cubic Ga3InSb4 (P-43m), under biaxial strain of -2.25% in the (111) plane, other dimensions fixed / DFT (PBE) / energy relative to the unstrained cell: 12.25 meV/atom / mean in-plane stress, positive in tension: -2.717 GPa
monoclinic HfWSi2O8 (Pm) / DFT (r2SCAN) (remark: doubtful: it includes the strain energy of another functional's geometry) / formation energy: -2.75 eV per atom
trigonal AlIn2N3 (P-3m1) / DFT (PBE) / density: 7.193 g/cm³ / mean distance to the nearest neighbour: 2.222 Å / lattice constant a: 3.179 Å / lattice constant c: 7.877 Å / mean distance from the In site to its 6 nearest neighbours: 2.320 Å
zinc oxide, uniaxial strain ∥ [0001]: -0.5% / SCAN / computed band gap: 1.10 eV; vs measured: unstrained ZnO (adamantine, P63mc): band gap 3.3 eV (300 K)
orthorhombic tridymite (silica) (C222_1), (001) plane strained biaxially by -1.2% / non-SCC DFTB (tight binding) / energy relative to the unstrained cell: 0.903 meV/atom / mean in-plane stress, positive in tension: -0.868 GPa
B1 lithium hydride, uniaxial strain ∥ [110]: -1.5% / DFT (LDA) / energy relative to the unstrained cell: 0.610 meV/atom / uniaxial stress, positive in tension: -1.735 GPa
trigonal BAl3P2As2 (P3m1) / DFT (LDA) / computed smallest direct gap: 0.587 eV
Sb2SeTe2, sheet, biaxially strained in plane by +2% / PET-MAD-S 1.6+D3(BJ) (machine-learned potential) / energy relative to the unstrained cell: 5.775 meV/atom / mean in-plane stress, positive in tension: 1.451 N/m
cubic Cu3Si4O12 (Im-3) / DFT (r2SCAN) / magnetic moment: 0.05 μB per atom
trigonal Zn2SSe (P3m1), under biaxial strain of +2.25% in the (0001) plane, other dimensions fixed / DFT (PBEsol) / hole mass (harmonic mean over directions): 0.310 m_e / energy relative to the unstrained cell: 9.429 meV/atom / mean in-plane stress, positive in tension: 3.442 GPa
Hf2Zr3Ti2N7 (C2/m) / SevenNet-0 (machine-learned potential) / formation energy: -1.74 eV per atom
monoclinic In2AlSc5N8 (P2) / mBJ (remark: doubtful) / hole mass (harmonic mean over directions): 0.920 m_e
orthorhombic Ti2NbHfSi4 (Pmmm) / PET-OMat-S (machine-learned potential) (remark: doubtful: the cell's symmetry or starting geometry may have kept it from a lower structure) / formation energy: -0.45 eV per atom
β-silicon nitride, uniaxial strain ∥ [1-100]: +2.4% / HSE06@PBE / computed band gap: 5.81 eV; vs measured: unstrained Si3N4 (amorphous): band gap 5.0 eV (298 K)
cubic zinc sulfide / DFT (PBE) / volume: 20.3 Å³ per atom; vs measured: volume 19.78 Å³/atom (diffraction)
2H delafossite copper gallium oxide / DFT (LDA) / formation energy: -1.54 eV per atom
hexagonal BiTi3 (P6_3/mmc), (0001) plane strained biaxially by +1% / AM05 / density of states within about 0.2 eV of the Fermi level: 1.602 states/eV per atom
Cs2AgTaS4 (Fddd), +3% uniaxial strain along [001], other dimensions held / DFT (PBEsol) / computed band gap: 2.51 eV
Al7P3As2Sb2 (R3m), -3% biaxial strain in the (0001) plane / WC / volume: 22.8 Å³ per atom
monoclinic NbZrO4 (P2_1) / SevenNet-0 (machine-learned potential) / formation energy: -2.88 eV per atom
LaCeTe6, sheet / DFT (PBEsol) / lattice constant a: 4.353 Å / mean distance to the nearest neighbour: 3.145 Å / height between the outermost atoms: 9.175 Å / shortest distance from La to its first shell of neighbours: 3.226 Å / longest distance from La to its first shell of neighbours: 3.347 Å
hexagonal SnGe (P6_3/mmc) / GFN1-xTB (tight binding) (remark: doubtful: it relaxed to a cell whose proportions differ from the given one's by over 8%) / energy relative to the P2/c structure: -29.21 meV/atom
HNiO2 (Cmcm) / DFT (r2SCAN) / volume: 7.7 Å³ per atom
cubic lanthanum oxide / DFT (r2SCAN) / hole mass (harmonic mean over directions): 1.769 m_e